DFT (PBEsol) run on monoclinic GeS2O6 (space group P2_1/c, monoclinic) finished: electron effective mass m* = 0.66 m_0
SevenNet-l3i5+D3(BJ) (machine-learned potential) run on 8H-ZnS (space group P63mc), -1.5% biaxial strain in the (10-10) plane finished: volume per atom = 19.2 Å³/atom [observed: unstrained ZnS (8-layer polytype, P63mc): volume 19.71 Å³/atom (diffraction)]
DFT (PBE) run on zuktamrurite (FeP2), +4.5% biaxial strain parallel to (001) finished: strain-induced change in total energy = 68.62 meV/atom, mean biaxial stress (tension positive) = 17.33 GPa
r2SCAN meta-GGA run on rhombohedral Ba3WO6 (space group R-3, rhombohedral) finished: electron effective mass m* = 1.04 m_0
DFT (PBE) run on CoZnO2 (space group R-3m), started as R-3m (remark: doubtful: it includes the strain energy of another functional's geometry) finished: relative energy vs. the P3m1 polymorph = 119.9 meV/atom
DFT (PBE) run on orthorhombic SrPbGeO4 (space group P2_12_12_1, orthorhombic), +0.75% biaxial strain parallel to (010) finished: electron effective mass m* = 0.89 m_0
DFT (PBE) run on Ti3Si3S2O2 (space group C2) finished: volume per atom = 14.7 Å³/atom
DFT (PBE) run on rhombohedral HgSiSb2 (space group R3m, rhombohedral), at a pressure of 4.5 GPa finished: DOS within ~0.2 eV of E_F = 0.375 states/eV per atom
DFT (PBEsol) run on rhombohedral Mg3Zn2O5 (space group R-3m, rhombohedral), -3% [1-100] uniaxial strain finished: calculated E_gap = 2.35 eV
PBE+D3(BJ) run on rhombohedral MgSiO3 (space group R32, rhombohedral) (remark: doubtful: it includes the strain energy of another functional's geometry) finished: E_form = -2.67 eV/atom [observed: MgSiO3 (enstatite (orthorhombic), Pbca): formation enthalpy -1545.6 kJ/mol (298.15 K)]
DFT (PBE) run on SnSi4Ge5 (space group Cm) finished: shortest Si–neighbor distance in the first coordination shell = 2.408 angstrom, maximum distance from Si to its first-shell neighbors = 2.449 angstrom
r2SCAN meta-GGA run on orthorhombic Ti2MoN3 (space group Immm, orthorhombic), at a pressure of 12 GPa finished: maximum distance from Ti to its first-shell neighbors = 2.115 angstrom, volume change = -3.493 %
DFT (PBEsol) run on tetragonal Mo2Si (space group I4/mcm, tetragonal) finished: volume per atom = 14.3 Å³/atom
GFN1-xTB (tight binding) run on rhombohedral AlGa3O6 (space group R3, rhombohedral), -0.8% biaxial strain parallel to (10-10) finished: strain-induced change in total energy = 0.833 meV/atom, mean biaxial stress (tension positive) = -1.679 GPa
r2SCAN meta-GGA run on Cs2TiF6 (space group P-3m1), +1.2% uniaxial strain along [1-100] finished: average lateral strain = -0.414 %
r2SCAN meta-GGA run on Pb2SiGe3 (space group P3m1), on the lattice of Sn2SiGe3 finished: DOS within ~0.4 eV of E_F = 0.248 states/eV per atom
rev-vdW-DF2 run on trigonal SbBN2 (space group P-3m1, trigonal), fixed AlBN2 cell finished: average distance from each atom to its closest neighbor = 1.849 angstrom, average distance from the Sb site to its 3 nearest neighbors = 2.039 angstrom
DFT (PBE) run on orthorhombic Fe2CoPt3Ni2 (space group Pmm2, orthorhombic), +6.75% shear, axes [001] and [010] finished: net magnetization = 1.30 μB per atom
MACE-MPA-0 (machine-learned potential) run on KBiHf2O6 (space group Pmm2) finished: volume per atom = 14.5 Å³/atom
DFT-LDA run on monoclinic GaAl2P3 (space group Cc, monoclinic), +1.2% biaxial strain parallel to (010) finished: calculated minimum direct energy gap = 1.884 eV
HSEsol run on rhombohedral MgZnO2 (space group R-3m, rhombohedral), +2% [0001] uniaxial strain finished: calculated minimum direct energy gap = 3.876 eV [observed: MgZnO2 (alloy, P63mc): band gap 4.5 eV (film)]
HSE06 hybrid DFT run on ZrS2, sheet, -0.75% uniaxial strain along a shortest lattice vector finished: calculated minimum direct energy gap = 2.462 eV
DFT (PBEsol) run on antifluorite Li2Te finished: volume per atom = 22.2 Å³/atom [observed: volume 22.93 Å³/atom (diffraction)]
DFT (PBE) run on monoclinic SnSiO4 (space group P2_1, monoclinic) finished: volume per atom = 16.6 Å³/atom
DFT (PBE) run on orthorhombic WMoO6 (space group Cmm2, orthorhombic), at a pressure of 9 GPa (remark: doubtful) finished: reciprocal of the direction-averaged inverse hole effective mass = 1.772 m_0
DFT (PBE) run on WO3 (space group Pm-3m), +3% biaxial strain in the (001) plane finished: strain-induced change in total energy = 45.56 meV/atom, mean biaxial stress (tension positive) = 16.14 GPa
DFT (PBEsol) run on AlCu (space group P4/nmm) finished: DOS within ~0.2 eV of E_F = 0.248 states/eV per atom, total energy with respect to the CsCl structure type = 21.91 meV/atom
rVV10 run on hexagonal ScBaPI2 (space group P-6m2, hexagonal), at a pressure of 6 GPa finished: lattice parameter a = 4.211 angstrom, unit-cell edge length c = 11.21 angstrom, volumetric mass density = 4.508 g/cc, average distance from each atom to its closest neighbor = 2.960 angstrom, average distance from the Sc site to its 3 nearest neighbors = 2.431 angstrom
vdW-DF run on MoCd6 (space group Fm-3m) (remark: doubtful) finished: DOS within ~0.2 eV of E_F = 0.489 states/eV per atom, spin polarisation near the Fermi level = -22.89 %
DFT (PBE) run on Mg2CdHg2Te5 (space group I-4m2), +3% biaxial strain in the (110) plane finished: electron effective mass m* = 0.06 m_0
DFT (PBE) run on Mg2ScNbO6 (space group P4/mmm) finished: volume per atom = 12.7 Å³/atom
MACE-MPA-0 (machine-learned potential) run on zinc blende SiGe finished: arithmetic mean of the Voigt and Reuss shear moduli = 42.90 GPa, VRH Young's modulus = 108.1 GPa, single-crystal elastic constant C11 = 115.4 GPa, single-crystal elastic constant C12 = 55.07 GPa, single-crystal elastic constant C44 = 54.33 GPa